Calculated properties

| formula | symmetry | case | functional | result | measured |
|---|---|---|---|---|---|
| Ti2MnFeRuCu | P4mm | - | r2SCAN | formation energy per atom -0.35 eV atom⁻¹ | - |
| Zr$_{2}$NbS$_{4}$O$_{16}$F$_{5}$ | #1 | ISPIN = 1 | r2SCAN | theoretical density 3.08 g/cm³; crystal binding energy relative to isolated atoms 5.11 eV atom⁻¹ | - |
| WLaN$_{2}$ | #123 | - | r2SCAN | theoretical density 10.09 g/cm³; crystal binding energy relative to isolated atoms 6.55 eV atom⁻¹; D(E$_{F}$) 0.315 per eV per atom | - |
| MnN2 | Fd-3m | - | r2SCAN | net magnetization 0.00 μB per atom | - |
| CrAlCoBSe$_{6}$ | #12 | - | r2SCAN+rVV10 | theoretical density 5.43 g/cm³; E$_{hull}$ (compound itself excluded from the hull) 90 meV atom⁻¹; crystal binding energy relative to isolated atoms 4.03 eV atom⁻¹; D(E$_{F}$) 0.36 per eV per atom | - |
| ZnIn$_{2}$S$_{4}$ (zinc thioindate) | #82 | - | HSE06 | computed band-gap energy 2.65 eV | ZnIn2S4 (phase not stated): band gap = 2.99 eV (single crystal, 91 K) |
| Ta3Ni2Ga | Fd-3m | - | r2SCAN | theoretical density 13.71 g/cm³; E$_{hull}$ (compound itself excluded from the hull) 80 meV atom⁻¹; crystal binding energy relative to isolated atoms 6.25 eV atom⁻¹; D(E$_{F}$) 0.82 per eV per atom | - |
| IrCoMnSi | #216 | transition: Curie | r2SCAN linear response | linear-response mean-field estimate of the Curie point 1470 K; Curie-Weiss temperature from linear response 1160 K; width of the magnon spectrum calculated by linear response 627 meV; magnon stiffness (linear response) 687 meV Å² | - |
| IrReTi$_{2}$ | #63 | - | r2SCAN | B$_{0}$ 250 GPa | - |
| Ti$_{7}$Hf | #187 | (21-31) surface | r2SCAN | γ$_{surf}$ 2.18 J m-2 | - |
| Hf$_{3}$AlN$_{5}$ | #166 | - | r2SCAN | theoretical density 9.61 g/cm³; E$_{hull}$ (compound itself excluded from the hull) 145 meV atom⁻¹; crystal binding energy relative to isolated atoms 6.86 eV atom⁻¹; D(E$_{F}$) 0.04 per eV per atom | - |
| BeCdO$_{2}$ | #122 | - | r2SCAN | volume 10.3 A^3/atom | - |
| LaScRhAl4Si2 | I4mm | - | a learned potential, on a structure that the potential relaxed and DFT didn't | equilibrium volume V$_{0}$ from ML force field relaxation only (no DFT relaxation) 18.68 A^3/atom; energy of formation ΔE$_{f}$ from a machine-learned interatomic potential at the geometry optimized with that potential rather than DFT -0.677 eV atom⁻¹; energy relative to competing phases from a machine-learning potential, on a geometry optimized with the potential but not with DFT 79 meV atom⁻¹ | - |
| MgMnNi2 | Fm-3m | - | r2SCAN | volume 12.8 A^3/atom | - |
| TaCu$_{3}$O$_{4}$ | #121 | - | r2SCAN | volume 12.4 A^3/atom | - |
| Sb$_{4}$Po$_{4}$SeS | #10 | - | r2SCAN+D4 | B$_{0}$ 33 GPa | - |
| CuBa$_{2}$O$_{3}$ | #71 | (001) surface | r2SCAN | γ$_{surf}$ 0.46 J m-2 | - |
| MoPNSe$_{3}$ | #12 | - | r2SCAN+rVV10 | volume 19.7 A^3/atom | - |
| Mg3MnCoNi | F-43m | (111) surface | r2SCAN | γ$_{surf}$ 1.18 J m-2 | - |
| SnSb2O7 | C2221 | - | r2SCAN+rVV10 | theoretical density 6.72 g/cm³; crystal binding energy relative to isolated atoms 4.47 eV atom⁻¹ | - |
| AuAl | Pnma | - | r2SCAN | D(E$_{F}$) 0.233 per eV per atom | - |
| ReO3-type aluminium trifluoride | - | - | r2SCAN | theoretical density 3.00 g/cm³; E$_{hull}$ (compound itself excluded from the hull) 10 meV atom⁻¹; crystal binding energy relative to isolated atoms 5.42 eV atom⁻¹ | AlF3 (R-3c): cohesive energy = 2067.5 kJ/mol, or 5.3571 eV per atom (298.15 K, enthalpy of atomisation at 298 K); AlF3 (trigonal, R-3c): density = 3.1 g/cm³ |
| NiCaN$_{2}$ | #1 | - | the learned potential PET-OMATPES, at its own relaxed structure and not DFT's | equilibrium volume predicted by a machine-learned interatomic potential 16.60 A^3/atom; E$_{f}$ (MLIP energies, MLIP-relaxed geometries) -0.415 eV atom⁻¹; energy relative to competing phases from a machine-learning potential at its own optimized geometries 140 meV atom⁻¹ | - |
| MnTa$_{18}$Ti$_{8}$ | #229 | - | a learned potential, on a structure that the potential relaxed and DFT didn't | equilibrium volume V$_{0}$ from ML force field relaxation only (no DFT relaxation) 17.54 A^3/atom; energy of formation ΔE$_{f}$ from a machine-learned interatomic potential at the geometry optimized with that potential rather than DFT 0.061 eV atom⁻¹; energy relative to competing phases from a machine-learning potential, on a geometry optimized with the potential but not with DFT 76 meV atom⁻¹ | - |
| ScSrO$_{2}$ | #123 | - | r2SCAN | volume 15.3 A^3/atom | - |
| MgTe | F-43m | - | HSE06 | computed band-gap energy 3.33 eV | band gap = 3.6 eV |
| Na9Fe4VMo5O28 | R3m | - | r2SCAN+U | site magnetic moment (max.) 3.82 Bohr magnetons; spontaneous magnetization 0.00 T; energy gain of the FM state over the most stable alternative spin configuration -210 meV per magnetic atom | - |
| ReMg$_{6}$O$_{8}$ | #225 | - | r2SCAN | theoretical density 5.00 g/cm³; E$_{hull}$ (compound itself excluded from the hull) 78 meV atom⁻¹; crystal binding energy relative to isolated atoms 5.33 eV atom⁻¹ | - |
| SnCu$_{4}$Te$_{4}$ | #2 | - | r2SCAN+rVV10 | computed band-gap energy 0.00 eV | - |
| Mo$_{3}$CaP | #164 | - | r2SCAN | volume 19.1 A^3/atom | - |
| LiBiS2 | Pnma | - | r2SCAN+rVV10 | net magnetization 0.00 μB per atom | - |
| Cu3Sn2O5 | P1 | - | r2SCAN+rVV10 | site magnetic moment (max.) 0.60 Bohr magnetons; spontaneous magnetization 0.00 T; abs(P(E$_{F}$)) 0.00 %; energy gain of the FM state over the most stable alternative spin configuration -58 meV per magnetic atom | - |